DFT results

compound	symmetry	functional	remark	ω_max(Γ) [cm-1]	measured
SrWO4 (strontium tungstate)	No. 166	N12	without LO-TO splitting	821	SrWO4 (I41/a): highest zone-centre phonon 921 cm⁻¹ (room-temperature Raman scattering)